DFT results

YTaAs (space group I4/mmm) by r2SCAN → unit-cell edge length a 3.992 Å, c 15.36 Å, ρ 9.358 g/cm3, avg. NN distance r$_{NN}$ 2.832 Å, shortest Y–neighbor distance in the first coordination shell 2.916 Å, longest Y–neighbour distance in the first coordination sphere 3.047 Å
Mo$_{3}$Al$_{2}$Si$_{4}$ (space group C2, #5) by r2SCAN → unit-cell edge length a 4.683 Å, b 8.152 Å, c 6.543 Å, ρ 6.039 g/cm3, avg. NN distance r$_{NN}$ 2.537 Å, lattice parameter β (conventional cell) 90.11 deg
NiSe$_{2}$ (nickel diselenide) (space group P-3m1, #164) by r2SCAN+D3(BJ) → unit-cell edge length a 3.543 Å, c 4.947 Å, ρ 6.689 g/cm3, avg. NN distance r$_{NN}$ 2.380 Å, mean nearest-neighbour (NN) distance of nickel for a coordination number of 6 2.380 Å; vs experiment: NiSe2 (Pa-3): density 6.7948 g/cm³ (300 K)
TaCr$_{2}$SiC$_{4}$ (space group P3m1, #156), external pressure of 4.5 GPa by r2SCAN → unit-cell edge length a 3.195 Å, c 10.29 Å, ρ 6.588 g/cm3, avg. NN distance r$_{NN}$ 1.924 Å, average distance from the Cr site to its 4 nearest neighbors 1.930 Å
AgZn$_{2}$InSe$_{4}$ (space group I-42m, #121), -3% (001) biaxial strain by HSE06 → unit-cell edge length a 5.721 Å, c 12.20 Å, ρ 5.568 g/cm3, avg. NN distance r$_{NN}$ 2.500 Å, shortest Ag–neighbor distance in the first coordination shell 2.618 Å, longest Ag–neighbour distance in the first coordination sphere 2.618 Å
Ti$_{4}$Al$_{3}$ (space group P6/mmm, #191) by r2SCAN → unit-cell edge length a 5.148 Å, c 4.932 Å, ρ 3.997 g/cm3, avg. NN distance r$_{NN}$ 2.574 Å, shortest Al–neighbor distance in the first coordination shell 2.574 Å, longest Al–neighbour distance in the first coordination sphere 2.898 Å
layered lithium niobite by r2SCAN → unit-cell edge length a 2.903 Å, c 10.42 Å, ρ 5.760 g/cm3, avg. NN distance r$_{NN}$ 2.116 Å, shortest Nb–neighbor distance in the first coordination shell 2.136 Å, longest Nb–neighbour distance in the first coordination sphere 2.136 Å; vs experiment: a = 2.921, c = 10.459 Å (diffraction)
Sr3STe2 (space group P-3m1) by r2SCAN → unit-cell edge length a 4.578 Å, c 11.29 Å, ρ 4.458 g/cm3, avg. NN distance r$_{NN}$ 3.214 Å
Al2InGa2As5 (space group Cm), +2.4% biaxial strain in the (010) plane by HSE06 → unit-cell edge length a 21.70 Å, b 4.024 Å, c 5.904 Å, ρ 4.571 g/cm3, avg. NN distance r$_{NN}$ 2.503 Å, shortest In–neighbor distance in the first coordination shell 2.620 Å
rock-salt SrO (space group Fm-3m), at 8 GPa by PBEsol → unit-cell edge length a 5.012 Å, ρ 5.467 g/cm3, avg. NN distance r$_{NN}$ 2.506 Å, shortest Sr–neighbor distance in the first coordination shell 2.506 Å, longest Sr–neighbour distance in the first coordination sphere 2.506 Å, relative change in volume ΔV/V$_{0}$ -6.972 %; vs experiment: SrO (rock salt, Fm-3m) at ambient pressure: density 5.009 g/cm³ (298 K, X-ray density); SrO (rocksalt, Fm-3m) at ambient pressure: a = 5.16 Å (298 K)
SbTe$_{5}$ (space group P2/m, #10) by r2SCAN → unit-cell edge length a 5.846 Å, b 4.279 Å, c 8.038 Å, ρ 6.294 g/cm3, avg. NN distance r$_{NN}$ 2.978 Å, lattice parameter β (conventional cell) 94.54 deg
Ca$_{2}$ScWO$_{6}$ (space group C2/m, #12) by r2SCAN → unit-cell edge length a 9.543 Å, b 5.589 Å, c 5.564 Å, ρ 5.540 g/cm3, avg. NN distance r$_{NN}$ 2.045 Å, lattice parameter β (conventional cell) 125.1 deg
NbAl (space group P2$_{1}$/m, #11) by r2SCAN → unit-cell edge length a 2.906 Å, b 4.547 Å, c 5.081 Å, ρ 5.967 g/cm3, avg. NN distance r$_{NN}$ 2.708 Å, lattice parameter β (conventional cell) 96.31 deg
MgCu$_{5}$ (space group P-62m, #189) by r2SCAN → unit-cell edge length a 4.538 Å, c 4.198 Å, ρ 7.588 g/cm3, avg. NN distance r$_{NN}$ 2.547 Å
Sc$_{2}$Se$_{2}$O$_{6}$ClF (space group Pm, #6) by r2SCAN → unit-cell edge length a 4.927 Å, b 6.613 Å, c 6.216 Å, ρ 3.294 g/cm3, avg. NN distance r$_{NN}$ 1.827 Å, lattice parameter β (conventional cell) 97.51 deg
barium nickel oxide (BaNiO3) (space group Pm-3m, #221) by r2SCAN → unit-cell edge length a 3.915 Å, ρ 6.754 g/cm3, avg. NN distance r$_{NN}$ 2.120 Å, mean nearest-neighbour (NN) distance of barium for a coordination number of 12 2.768 Å
In$_{2}$Ga$_{2}$S$_{3}$Se (space group P3m1, #156), external pressure of 3 GPa by HSE06+D3 → unit-cell edge length a 3.696 Å, c 15.55 Å, ρ 4.915 g/cm3, avg. NN distance r$_{NN}$ 2.433 Å, shortest Ga–neighbor distance in the first coordination shell 2.351 Å, longest Ga–neighbour distance in the first coordination sphere 2.430 Å
CuAl2-type iron digermanide, +1.6% (110) biaxial strain by r2SCAN → unit-cell edge length a 5.961 Å, c 4.988 Å, ρ 7.539 g/cm3, avg. NN distance r$_{NN}$ 2.550 Å, shortest Fe–neighbor distance in the first coordination shell 2.494 Å, longest Fe–neighbour distance in the first coordination sphere 2.590 Å; vs experiment: unstrained FeGe2 (I4/mcm): a = 5.899, c = 4.941 Å (diffraction); unstrained FeGe2 (tetragonal, I4/mcm): density 7.7 g/cm³
Co$_{3}$NiSi$_{2}$ (space group P-4m2, #115) by r2SCAN → unit-cell edge length a 3.694 Å, c 5.226 Å, ρ 6.790 g/cm3, avg. NN distance r$_{NN}$ 2.258 Å, mean nearest-neighbour (NN) distance of cobalt for a coordination number of 4 2.258 Å
PbCdSnTe$_{3}$ (space group Imm2, #44) by PBEsol → unit-cell edge length a 4.423 Å, b 6.292 Å, c 13.13 Å, ρ 7.462 g/cm3, avg. NN distance r$_{NN}$ 3.052 Å
MgZr$_{3}$ (space group P6$_{3}$/mmc, #194) by r2SCAN → unit-cell edge length a 6.363 Å, c 5.143 Å, ρ 5.488 g/cm3, avg. NN distance r$_{NN}$ 3.137 Å
chalcopyrite magnesium silicon phosphide, uniaxial [001] strain of -2.25% by r2SCAN → unit-cell edge length a 5.760 Å, c 9.955 Å, ρ 2.299 g/cm3, avg. NN distance r$_{NN}$ 2.320 Å, shortest P–neighbor distance in the first coordination shell 2.245 Å, longest P–neighbour distance in the first coordination sphere 2.245 Å; vs experiment: unstrained MgSiP2 (I-42d): a = 5.721, c = 10.095 Å (diffraction); unstrained MgSiP2 (chalcopyrite, I-42d): density 2.296 g/cm³ (X-ray)
Fe2PtPd (space group P4/mmm), +1.6% biaxial strain in the (001) plane by r2SCAN → unit-cell edge length a 3.918 Å, c 3.650 Å, ρ 12.24 g/cm3, avg. NN distance r$_{NN}$ 2.678 Å, shortest Fe–neighbor distance in the first coordination shell 2.678 Å, longest Fe–neighbour distance in the first coordination sphere 2.771 Å
tungstenite (tungsten disulfide) (space group P6$_{3}$/mmc, #194), uniaxial [1-100] strain of +2% by r2SCAN+D3(BJ) → unit-cell edge length a 3.213 Å, c 12.36 Å, ρ 7.544 g/cm3, avg. NN distance r$_{NN}$ 2.405 Å, shortest S–neighbor distance in the first coordination shell 2.405 Å, longest S–neighbour distance in the first coordination sphere 2.422 Å; vs experiment: unstrained WS2 (C7, P63/mmc): density 7.5 g/cm³; unstrained WS2 (hexagonal, P63/mmc): a = 3.155, c = 12.35 Å